Within MACE-MPA-0+D3(BJ) (machine-learned potential), MgCdZnO3 (P3m1) is found to have a bulk modulus of 111 GPa.
Within MACE-MPA-0 (machine-learned potential), ScGaO3 (R32) is found to have a bulk modulus of 177 GPa.
Within MACE-MPA-0 (machine-learned potential), Y3As2P (Immm) is found to have a bulk modulus of 80 GPa.
TlAg3Se2 (C2/m) was studied in MACE-MPA-0 (machine-learned potential), where its bulk modulus equals 31 GPa.
MgCo3O4 (C2/m) was studied in PET-OMat-S (machine-learned potential) (remark: not the ground state), where its bulk modulus equals 153 GPa.
Within SevenNet-l3i5 (machine-learned potential), Zn5S4Te (I-4m2) is found to have a bulk modulus of 64 GPa.
Cs2Pb2I5Br (I4/mmm) was studied in GGA-PBE, where its bulk modulus equals 15 GPa.
α-SnO (P4/nmm) was studied in DFT-LDA, where its bulk modulus equals 47 GPa. Measurements on it find a bulk modulus of 35 GPa.
Sb3AlGa2P2As4 (Cm) was studied in MACE-MPA-0 (machine-learned potential), where its bulk modulus equals 51 GPa.
Within GGA-PBE, rock-salt ScN (Fm-3m) is found to have a bulk modulus of 199 GPa. When it is measured, the bulk modulus is 221 GPa (powder, synchrotron XRD in a diamond anvil cell to 53.9 GPa).
Ba2SeS (P4/mmm) was studied in GGA-PBE, where its bulk modulus equals 39 GPa.
Within MACE-MPA-0 (machine-learned potential), HfCoNiSi2 (C2/m) is found to have a bulk modulus of 171 GPa.